Formula & Space group & Theory & Remark & Result & measured \\
\hline
Ti3ZnAl & Cmcm & r2SCAN & - & plasma frequency 3.59 eV; rms Fermi velocity 4.21 ×10⁵ m/s; resistivity times mean free path 18.2 ×10⁻¹⁶ Ω m²; lowest plasma frequency 1.59 eV; highest plasma frequency 4.28 eV; resistivity times mean free path along best axis 13.0 ×10⁻¹⁶ Ω m² & - \\
Cs2ZnI4 & Pnma & r2SCAN+rVV10 & - & volume 45.1 Å³ per atom & - \\
C₉H₁₀Cl₂N₂ & P-1 & r2SCAN+rVV10 & - & electron mass (at 16° from [01−1]) 6.9 m_e; electron mass (at 18° from [011]) 26 m_e & - \\
Cu2FeSiS4 & Pmn21 & r2SCAN & - & bulk modulus 85 GPa & - \\
Ti₃Ni₃GeSi₂ & P-62m & r2SCAN & metallic, and in good metals electrons carry most of the heat & bulk over shear modulus 1.90; longitudinal sound speed 6.98 km/s; transverse sound speed 3.88 km/s; mean sound speed 4.32 km/s; Debye temperature 544 K; minimum lattice thermal conductivity 1.5 W/(m K) & - \\
MnNi₆Zn₃ & P2₁/m & r2SCAN & - & formation energy -0.19 eV per atom & - \\
Cs₃GeCl₇ & P4/mbm & r2SCAN+rVV10 shifted to the HSE06 gap & - & refractive index at 589 nm (across c) 1.76; refractive index at 589 nm (along c) 1.75 & - \\
Mn4CrO8 & C2/m & r2SCAN+U shifted to the HSE06 gap & - & refractive index at 589 nm (at 54° from a) 2.26; refractive index at 589 nm (at 21° from c) 2.72; refractive index at 589 nm (along b) 2.97 & - \\
Ba₂SrIr₃O₁₂ & Cm & HSE06 & - & theoretical least direct gap 0.31 eV & - \\
Pd₅Si & Cmcm & r2SCAN & - & permittivity at 633 nm (ε1) -9.2; permittivity at 633 nm (ε2) 19 & - \\
β-ammonium carbamate (NH₄CH₂O₂N) & - & r2SCAN+rVV10 & - & volume 7.6 Å³ per atom & volume 7.86 Å³/atom (diffraction) \\
SrLaAg₂Ge₂ & P-3m1 & r2SCAN & - & reflectance (450 nm) 39 %; reflectance (550 nm) 50 %; reflectance (633 nm) 51 %; reflectance (650 nm) 50 % & - \\